- titania (space group No. 60), (110) surface plane: r2SCAN ionization energy 7.7 eV; vs measured: TiO2 (P42/mnm): ionisation energy = 8.2 eV ((110) face)
- K2Mg4SiAs2 (space group No. 139): r2SCAN magnetic moment 0.0 μB per atom
- Ba4Pd2Ge (space group No. 122): r2SCAN shear modulus 13 GPa, Young's modulus 33 GPa
- Li4Al4Ti2Nb4WO25 (space group P1): r2SCAN electronic permittivity 4.50, lowest optical vibration 47 cm⁻¹, highest vibration at Γ, with the longitudinal shift 1033 cm⁻¹, largest principal Born charge of Nb 10.20 e, largest principal refractive index 2.21
- thallium bismuth selenide (space group No. 194): HSE06 with spin-orbit coupling band gap by HSE06 with spin-orbit coupling 0.06 eV, inversion energy by HSE06 (negative if inverted) 0.06 eV, topological band gap by HSE06 0.00 eV
- CuZn2Au3Si2Te8 (space group No. 81): HSE06 volume 29 Å³ per atom
- Rb2CdZn2GeTe6 (space group No. 15): r2SCAN formation energy -0.7 eV per atom
- ordered Hf0.5Ti0.5N (space group No. 166): PBEsol bulk modulus 281 GPa
- Zr6MoCl12 (space group No. 148): r2SCAN volume 26 Å³ per atom
- BaCaSn2Te2O12 (space group No. 4): HSE06 calculated least direct gap 3.47 eV
- Na3NdCl6 (space group No. 146): r²SCAN+rVV10 formation energy -2.3 eV per atom
- Li2CuBi (space group No. 216): r2SCAN bulk modulus 49 GPa
- Rb2TaSbO6 (space group No. 225): DD-RSH-CAM with spin-orbit coupling calculated band gap 5.1 eV
- Mn4Fe3Co8Ge (space group Pm-3m): r2SCAN shear modulus 121 GPa, Young's modulus 304 GPa
- BaNiH3 (space group No. 221): r²SCAN, from the optical spectrum plasma energy of the free electrons 3.40 eV
- Ba3Al2ThO8 (space group No. 4), temperature: 600: HSE06 lattice thermal conductivity along c at 600 K by the Boltzmann equation in HSE06 0.98 W/(m K)